{"compound": "Hf1 O6 Zr2", "space_group": "P-3m1", "system": "P = 2 GPa", "method": "GGA-PBEsol", "calculated band gap [eV]": 3.35}
{"compound": "α-caesium lead bromide", "system": "+3% strain along [110], no Poisson relaxation", "method": "r²SCAN", "calculated band gap [eV]": 1.93}
{"compound": "Mn6O7F5", "space_group": "Cm", "method": "PBE+U", "volume per atom [Å³ per atom]": 11.6}
{"compound": "Cd2 Mg1 O3", "space_group": "P3m1", "method": "GGA-PBE", "formation energy from the elements [eV per atom]": -1.49}
{"compound": "Ir2 O5 Sr2", "space_group": "P4/mmm", "method": "GGA-PBEsol", "near-EF spin polarization [%]": -24.44, "highest spin magnetic moment among all atomic sites [Bohr magnetons]": 0.473}
{"compound": "w-boron monoarsenide", "method": "GFN1-xTB (tight binding)", "volume per atom [Å³ per atom]": 13.1, "experimental value": "BAs (F-43m): volume = 13.63 Å³/atom (diffraction)"}
{"compound": "WSSe", "system": "sheet", "method": "GGA-PBE", "remark": "doubtful", "workfunction [eV]": 4.81}
{"compound": "LiAgIn2Se4", "space_group": "I-4", "method": "PBE+D3", "bulk modulus [GPa]": 42}
{"compound": "Bi1 Sb1 Zr6", "space_group": "P-6m2", "method": "PET-OMat-S (machine-learned potential)", "volume per atom [Å³ per atom]": 22.6}
{"compound": "As4 Os1 Ru1", "space_group": "P2/m", "system": "uniaxial [001] strain of +1.5%", "method": "HSE", "remark": "doubtful: the step to a band edge, which was taken from another method's bands, may not hold here", "calculated smallest valence-to-conduction band gap at the same k-point [eV]": 1.574}
{"compound": "GeSiO4", "space_group": "Cmmm", "method": "WC", "remark": "doubtful: it includes the strain energy of another functional's geometry", "formation energy from the elements [eV per atom]": -2.24}
{"compound": "I2 K1 Li1 O8", "space_group": "R-3m", "method": "GGA-PBEsol", "electron effective mass m* [m0]": 0.54}
{"compound": "KLaRu2O6", "space_group": "I-42m", "method": "LAK", "near-Fermi-level density of states (DOS, window half-width ≈ 0.2 eV) [states/eV per atom]": 0.279, "near-EF spin polarization [%]": -88.59, "highest spin magnetic moment among all atomic sites [Bohr magnetons]": 1.427}
{"compound": "Li1 Na1 O1", "space_group": "P63/mmc", "method": "DFT-LDA", "formation energy from the elements [eV per atom]": -1.70}
{"compound": "C", "space_group": "R-3m", "system": "+1% uniaxial strain along [11-20]", "method": "GFN1-xTB (tight binding)", "volume per atom [Å³ per atom]": 8.7, "experimental value": "unstrained C (Fd-3m): volume = 5.67 Å³/atom (diffraction)"}
{"compound": "iron palladium (FePd)", "space_group": "P63/mmc", "system": "-1% (0001) biaxial strain", "method": "GGA-PBEsol", "volume per atom [Å³ per atom]": 13.1}
{"compound": "Al1 W2", "space_group": "P42/mnm", "method": "AM05", "near-Fermi-level density of states (DOS, window half-width ≈ 0.4 eV) [states/eV per atom]": 0.531}
{"compound": "Ca1 Pb3", "space_group": "Pm-3m", "method": "SevenNet-0 (machine-learned potential)", "remark": "without LO-TO splitting", "ω_max(Γ) [1/cm]": 81}
{"compound": "β-quartz silicon(IV) oxide", "system": "+2% (10-10) biaxial strain, out-of-plane dimension fixed", "method": "rVV10", "calculated smallest valence-to-conduction band gap at the same k-point [eV]": 5.285, "experimental value": "unstrained SiO2 (P42/mnm): optical gap = 8.75 eV (single crystal, 290 K, optical absorption threshold)"}
{"compound": "Fe2 Ni1", "space_group": "P-3m1", "method": "GGA-PBEsol", "calculated band gap [eV]": 0.00}
{"compound": "Hf2SnPtS8", "space_group": "P2/m", "method": "PET-OMAD-S+D3(BJ) (machine-learned potential)", "formation energy from the elements [eV per atom]": -1.14}
{"compound": "Ge1 Li4 O4 Zn1", "space_group": "C2/m", "method": "MACE-MPA-0 (machine-learned potential)", "isotropic shear modulus μ (Hill approximation) [GPa]": 37.72, "E_VRH [GPa]": 95.70, "Poisson's ratio (Voigt–Reuss–Hill average)": 0.269, "vL (polycrystal) [km/s]": 5.808, "polycrystalline shear wave velocity [km/s]": 3.266, "θD from the mean sound velocity [K]": 489.6}
{"compound": "As4 Mo2 Ta1 W1", "space_group": "P-6m2", "method": "WC", "volume per atom [Å³ per atom]": 20.3}
{"compound": "Ni1 Pt2 Ru1 Si2", "space_group": "R-3m", "method": "DFT-LDA", "near-Fermi-level density of states (DOS, window half-width ≈ 0.2 eV) [states/eV per atom]": 0.911}
{"compound": "C1 Fe1 O2 Sr1", "space_group": "P4/mmm", "system": "uniaxial [001] strain of -1.5%", "method": "GGA-PBEsol", "near-Fermi-level density of states (DOS, window half-width ≈ 0.2 eV) [states/eV per atom]": 0.343, "near-EF spin polarization [%]": -0.97, "highest spin magnetic moment among all atomic sites [Bohr magnetons]": 1.925, "strain energy [meV atom⁻¹]": 3.472, "uniaxial stress (+ tensile, − compressive) [GPa]": -6.140}
{"compound": "Co6 Ta1 Ti1", "space_group": "P4/mmm", "method": "GGA-PBE", "volume per atom [Å³ per atom]": 11.7}
{"compound": "Zn4S3Te", "space_group": "Cm", "method": "GGA-PBE", "remark": "doubtful", "hole effective mass mh* harmonically averaged over directions [m0]": 0.316}
{"compound": "Cd4 Hg1 Rh2 Si1", "space_group": "R3m", "method": "optB88-vdW", "near-Fermi-level density of states (DOS, window half-width ≈ 0.2 eV) [states/eV per atom]": 0.410}
{"compound": "Al1 Cd4 O8 V1", "space_group": "P2/m", "method": "GGA-PBE", "volume per atom [Å³ per atom]": 12.0}
{"compound": "Ba1 Cu1 F4", "space_group": "Cmc21", "method": "GGA-PBEsol", "volume per atom [Å³ per atom]": 14.1, "experimental value": "volume = 14.46 Å³/atom (diffraction)"}
{"compound": "As2 Ga4 P1 Sb1", "space_group": "I-42m", "method": "GGA-PBEsol", "electron effective mass m* [m0]": 0.04}
{"compound": "Co1 Cu1 F5", "space_group": "Pnma", "method": "r²SCAN", "magnetic moment per atom [μB per atom]": 0.00}